Ba2TiMoO6 in P4/mmm, -1.2% uniaxial strain parallel to [110]
functional: PBEsol
theoretical electronic band gap: 0.00 eV

Li3As in P6_3/mmc
functional: LDA
theoretical electronic band gap: 0.49 eV

MoSTe in P-3m1, biaxially strained by +1.5% in the (0001) plane
functional: PBE+D3(BJ)
theoretical electronic band gap: 0.00 eV

ZnTe, biaxially strained by +0.75% in the (001) plane
functional: AM05
theoretical electronic band gap: 0.98 eV
observed: unstrained ZnTe (F-43m): band gap 2.39 eV (2 K)